Calculated properties

Formula, Symmetry, System, lab value, Functional, Remark, Result
In4Ga2P3Sb3, No. 8, -, -, DFT-LDA, -, calculated band gap 0.00 eV
KBiHf2O6, No. 38, initial space group Amm2, -, GGA-PBE, -, cell length a 8.337 Å; cell length b 5.833 Å; lattice constant c 5.996 Å; theoretical density 7.985 g cm⁻³; nearest-neighbor distance averaged over all atoms 2.155 Å; minimum nearest-neighbour distance for Bi 2.170 Å
BaSrO2, R-3m, -, -, r²SCAN, -, orientationally averaged effective hole mass (harmonic average) 1.137 m₀
Rb, Im-3m, +2% uniaxial strain along [001], -, RPBE, -, density of states within about 0.2 eV of the Fermi energy 0.927 states/eV per atom; average Fermi velocity 7.402 10⁵ m/s; strain energy -0.237 meV/atom; uniaxial stress σ (positive in tension) -0.018 GPa
AlN, -, +1.6% uniaxial strain parallel to [0001], -, DFT-LDA, -, minimum optical phonon frequency ω_min at the Γ point (imaginary modes negative) 235.0 cm^-1
hexagonal PtSn, -, -, "band gap 0 eV (B8_1, a metal, no gap)", GGA-PBEsol, -, calculated band gap 0.00 eV
Li3BiO4, No. 31, -, -, GGA-PBEsol, -, atomic volume 11.9 Å³/atom
TiNbAl2, Fm-3m, -, -, MACE-MPA-0 (machine-learned potential), -, minimum optical phonon frequency ω_min at the Γ point (imaginary modes negative) 26.10 cm^-1
Cs6FeZnCl10, I-42m, -, -, PET-OMat-S (machine-learned potential), -, formation energy from the elements -1.85 eV/atom
cubic TiC, -, -, volume 10.13 Å³/atom (diffraction), GGA-PBEsol, -, atomic volume 9.9 Å³/atom
PbSTe, -, sheet, -, r²SCAN, doubtful, work function φ 5.34 eV
HfTaNb2N4, No. 10, at p = 2.5 GPa, -, r²SCAN, -, atomic volume 10.8 Å³/atom
Sn2Cu5Te7, C2, -1% uniaxial strain along [001], -, DFT-LDA, -, density of states within about 0.4 eV of the Fermi energy 0.274 states/eV per atom
TaNbW2O8, Pm, "+3% uniaxial strain along [001], other dimensions held", -, r²SCAN, -, density of states within about 0.4 eV of the Fermi energy 0.361 states/eV per atom; uniaxial stress σ (positive in tension) 12.11 GPa
B2 MgAu, No. 221, -, volume 17.31 Å³/atom (diffraction), EAM (force field), -, atomic volume 19.1 Å³/atom
S, No. 152, -, "S (Fddd): volume 26.15 Å³/atom (293 K, diffraction)", GGA-PBE, doubtful: it relaxed to a cell whose proportions differ from the given one's by over 8%, atomic volume 30.8 Å³/atom
InGa4PSb4, No. 160, +2% isotropic strain within the (10-10) plane, -, GGA-PBEsol, -, lattice constant c 53.80 Å; theoretical density 5.273 g cm⁻³; nearest-neighbor distance averaged over all atoms 2.614 Å; smallest first-neighbour distance of indium 2.564 Å; longest In bond length in the first coordination shell 2.759 Å; strain perpendicular to the (10-10) plane -1.436 %
A15 Nb3Sb, -, -1% isotropic strain within the (111) plane, "unstrained Nb3Sb (Pm-3n): band gap 0 eV (a metal, no gap)", optB88-vdW, -, calculated band gap 0.00 eV
CoPdCu, No. 156, -, -, MACE-MPA-0 (machine-learned potential), -, K_0 161 GPa
NaLi2F3, No. 139, -2% uniaxial strain parallel to [001], -, SevenNet-l3i5 (machine-learned potential), -, strain energy 1.171 meV/atom; uniaxial stress σ (positive in tension) -1.887 GPa
Si3C5, -, "two-dimensional structure, under an in-plane biaxial strain of +0.8%", -, r²SCAN, doubtful, E_vac − E_CBM 4.05 eV
BeSe, No. 136, -, -, revPBE+D3(BJ), -, energy difference ΔE with respect to the wurtzite phase 79.11 meV/atom
Mn, Im-3m, -, Mn (bcc): density 7.44 g/cm³ (293 K), GGA-PBEsol, -, theoretical density 8.790 g cm⁻³; nearest-neighbor distance averaged over all atoms 2.380 Å; cell length a 2.748 Å; minimum nearest-neighbour distance for Mn 2.380 Å
WSSe, P-6m2, "-3% biaxial strain in the (0001) plane, other dimensions held", -, SCAN, -, electron band mass 0.38 m₀